First-principles data

FeSi-type PdGa
functional: PBE+D3
atomic volume: 14.7 Å3/atom
lab value: volume = 14.68 Å³/atom (295 K, diffraction)